DFT results

1. PbLiCa (I4/mmm): DFT-PBEsol (remark: without LO-TO splitting) highest phonon wavenumber at q = 0 (without LO–TO splitting) 362 1/cm
2. Mg3BN3 (P4/mmm), at 10 GPa: DFT-PBEsol (remark: doubtful: two programs disagree under PBEsol) elastic modulus C12 58.23 GPa
3. Sc₂ZnO₄ spinel: PET-MAD-S 1.6 (machine-learned potential) (remark: without LO-TO splitting) highest phonon wavenumber at q = 0 (without LO–TO splitting) 628 1/cm
4. Cu2AsTe (P-6m2): SCAN density of electronic states g(E) within roughly 0.2 eV on either side of the Fermi level 0.450 states/eV per atom, mean carrier speed at the Fermi energy 7.914 10⁵ m/s
5. WV3C4 (P-6m2): DFT-PBEsol (remark: without LO-TO splitting) highest phonon wavenumber at q = 0 (without LO–TO splitting) 661 1/cm
6. TaTiB₂ (Amm2): hybrid DFT (HSE06) lowest zone-center optical phonon frequency (negative if imaginary) 263.2 1/cm
7. Sr₄GeS₅ (I4): DFT-PBEsol elastic modulus C13 16.47 GPa, elastic modulus C33 114.8 GPa, elastic modulus C44 17.89 GPa, ν (Hill average) 0.259, polycrystalline P-wave velocity 4.858 km/s, transverse wave speed cT in a polycrystalline solid 2.771 km/s
8. MoNi (Pmma): MACE-MPA-0 (machine-learned potential) average volume per atom 13.1 Å³ per atom
9. ordered Sn₀.₂₅Si₀.₂₅Ge₀.₅ (P3m1), [11̄00] axis strained uniaxially by +4.5%: GFN1-xTB (tight binding) lowest zone-center optical phonon frequency (negative if imaginary) 25.84 1/cm
10. kesterite copper zinc tin sulfide, [001] axis strained uniaxially by +1%: hybrid DFT (HSE06) average volume per atom 20.3 Å³ per atom [measured: unstrained Cu2ZnSnS4 (I-4): volume 20.02 Å³/atom (293 K, diffraction)]
11. Ti6InGe (P-6m2): MS2 density of electronic states g(E) within roughly 0.2 eV on either side of the Fermi level 0.757 states/eV per atom
12. Sn₂MoS₆ (R3̄): PBEsol+DMFT max. long-lived d moment (PM state) 0.312 Bohr magnetons, largest instantaneous d-shell magnetic moment 1.861 Bohr magnetons, quasiparticle mass enhancement 1/Z 1.169
13. ordered In₀.₅Ga₀.₅P₀.₅As₀.₅ (R3m), -1.5% (0001) biaxial strain: CHGNet 0.3.0 (machine-learned potential) lowest zone-center optical phonon frequency (negative if imaginary) 16.42 1/cm
14. AuBa (P6₃/mmc): DFT (r2SCAN) mass density 7.960 g cm⁻³, mean NN distance 3.089 angstrom, lattice parameter a 5.389 angstrom, lattice parameter c 5.545 angstrom, Au-site bond length averaged over the 2 nearest neighbours 2.772 angstrom
15. Sn₃SrO₄ (P6̄2c): DFT-PBEsol CBM effective mass 0.67 m₀
16. ordered Mg₂Pd₃Sb₀.₅As₀.₅ (C2/m): SOGGA11 formation energy from the elements -0.64 eV per atom